Computed values

Within HSE06, a neutral copper-on-tin antisite in BiSnCuSe3 (P21/m) (24-atom cell) is found to have a computed widest gap near the Fermi level of 0.535 eV, a computed gap between filled and empty levels of 0.376 eV, a net spin moment of the cell of 1 μB and a largest spin moment on one atom of 0.272 μB.

Selenium incorporated on the oxygen sublattice in HgRb2O2 (I4/mmm) (1 in 18) was studied in HSE06, where its computed widest gap near the Fermi level equals 3.514 eV and its computed gap between filled and empty levels equals 3.514 eV.

Tin incorporated on the aluminum sublattice (site 1 of 2) in Al3In2Sc3N8 (P2/m) (1 in 6) was studied in HSE06, where its computed widest gap near the Fermi level equals 2.652 eV and its computed gap between filled and empty levels equals 0.000 eV.

Within GGA-PBEsol, rhombohedral barium carbodiimide is found to have a computed widest gap near the Fermi level of 2.411 eV and a computed gap between filled and empty levels of 2.411 eV.

Sulfur incorporated on the phosphorus sublattice in Mg2Si2PAs3 (C2) (1 in 4) was studied in HSE06, where its computed widest gap near the Fermi level equals 1.641 eV and its computed gap between filled and empty levels equals 0.000 eV.

Within DD-RSH-CAM, Se substituting for S (site 3 of 3) in Ag2TeS3 (Cc) (16.7% Se) (remark: doubtful: the step to a band edge, which was taken from another method's bands, may not hold here) is found to have a computed widest gap near the Fermi level of 2.721 eV and a computed gap between filled and empty levels of 2.721 eV.

Within CAM-B3LYP, the neutral molybdenum self-interstitial in Mo2TlO2Cl7 (P-1) (24-atom cell) (remark: doubtful) is found to have a computed widest gap near the Fermi level of 3.881 eV, a computed gap between filled and empty levels of 3.881 eV, a net spin moment of the cell of 4 μB and a largest spin moment on one atom of 2.352 μB.

Within HSE06, tellurium incorporated on the selenium sublattice (site 3 of 7) in Zn2Cd5Se7 (R3m) (1 in 21) is found to have a computed widest gap near the Fermi level of 1.575 eV and a computed gap between filled and empty levels of 1.575 eV.

A neutral oxygen monovacancy (site 1 of 7) in lithium chromium diphosphate (P21) (44-atom cell) was studied in DD-RSH-CAM, where its computed widest gap near the Fermi level equals 5.554 eV, its computed gap between filled and empty levels equals 5.554 eV, its net spin moment of the cell equals 12 μB and its largest spin moment on one atom equals 2.690 μB.

Within mBEEF, beryllium incorporated on the carbon sublattice (site 2 of 2) in Y2C3N6 (C2/m) (1 in 9) (remark: doubtful) is found to have a computed widest gap near the Fermi level of 1.105 eV and a computed gap between filled and empty levels of 0.781 eV.

Within optPBE-vdW, a neutral yttrium-on-potassium antisite (site 1 of 2) in YK2SbS4 (P2/m) (32-atom cell) (remark: doubtful: the moment doesn't fit the electron count, so bands are partly filled on this k-mesh) is found to have a computed widest gap near the Fermi level of 1.375 eV and a computed gap between filled and empty levels of 0.000 eV.

A neutral sulfur-on-selenium antisite in Zn4SSeTe2 (I-4) (32-atom cell) was studied in HSE06, where its computed widest gap near the Fermi level equals 2.338 eV and its computed gap between filled and empty levels equals 2.338 eV.

Within DD-PBE0, calcium incorporated on the magnesium sublattice in Pt3MgO6 (Cmmm) (1 in 6) is found to have a computed widest gap near the Fermi level of 0.858 eV and a computed gap between filled and empty levels of 0.858 eV.

Selenium incorporated on the carbon sublattice in monoclinic silver(I) carbonate (12.5% Se) was studied in HSE06 (remark: doubtful: it relaxed to a cell whose proportions differ from the given one's by over 8%), where its computed widest gap near the Fermi level equals 2.202 eV and its computed gap between filled and empty levels equals 2.202 eV. In experiments on Ag2CO3 (P21/m), the optical gap is 2.36 eV (from a Tauc plot for an indirect gap, at an unstated temperature, by diffuse reflectance, on a powder).

Within HSE06, Zr substituting for Ti (site 1 of 2) in hexagonal BaTiO3 (P63/mmc) (1 in 6) is found to have a computed widest gap near the Fermi level of 3.442 eV and a computed gap between filled and empty levels of 3.442 eV. In the lab, undoped BaTiO3 (tetragonal, P4mm) shows a band gap of 3.3 eV.

A neutral chlorine monovacancy (site 2 of 2) in LaHCl2 (R3m) (28-atom cell) was studied in HSE06+D3(BJ), where its computed widest gap near the Fermi level equals 3.654 eV, its computed gap between filled and empty levels equals 1.286 eV, its net spin moment of the cell equals 1 μB and its largest spin moment on one atom equals 0.055 μB.

tetragonal strontium titanium oxide was studied in BEEF-vdW, where its computed widest gap near the Fermi level equals 2.006 eV and its computed gap between filled and empty levels equals 2.006 eV. Measurements on it find a band gap of 3.26 eV (perovskite, single crystal, 3 K, optical absorption).

Within HSE06, gallium incorporated on the vanadium sublattice in orthorhombic vanadia (Pmmn) (1 in 8) (remark: doubtful: it relaxed to a cell whose proportions differ from the given one's by over 8%) is found to have a computed widest gap near the Fermi level of 2.828 eV, a computed gap between filled and empty levels of 2.828 eV, a net spin moment of the cell of 2 μB and a largest spin moment on one atom of 1.536 μB. In experiments on undoped V2O5 (Pmmn), the optical gap is 2.31 eV (powder, diffuse reflectance).

Hydrogen incorporated on the oxygen sublattice in double perovskite La2MgGeO6 (1 in 18) was studied in HSE06, where its computed widest gap near the Fermi level equals 4.205 eV and its computed gap between filled and empty levels equals 0.000 eV.

A neutral gallium monovacancy (next to 1 As and 3 P) in Ga4In3P4As3 (R3m) (42-atom cell) was studied in HSE06 (remark: doubtful: the moment doesn't fit the electron count, so bands are partly filled on this k-mesh), where its computed widest gap near the Fermi level equals 0.314 eV, its computed gap between filled and empty levels equals 0.000 eV, its net spin moment of the cell equals 2 μB and its largest spin moment on one atom equals 0.287 μB.

A neutral Te-on-Ti antisite in Na2TiTeO6 (R-3) (40-atom cell) was studied in BEEF-vdW, where its computed widest gap near the Fermi level equals 0.950 eV and its computed gap between filled and empty levels equals 0.950 eV.

Copper incorporated on the indium sublattice in wolframite-type indium orthovanadate (1 in 4) was studied in r²SCAN (remark: doubtful), where its computed widest gap near the Fermi level equals 0.892 eV.

Within HSE06, potassium incorporated on the rubidium sublattice in rubidium hydrogen sulfide (R3m) (1 in 12) is found to have a computed widest gap near the Fermi level of 4.273 eV and a computed gap between filled and empty levels of 4.273 eV.

Mercury incorporated on the gallium sublattice (site 2 of 4) in Ga4CdP4S (Cm) (1 in 12) was studied in GGA-PBEsol, where its computed widest gap near the Fermi level equals 0.896 eV and its computed gap between filled and empty levels equals 0.000 eV.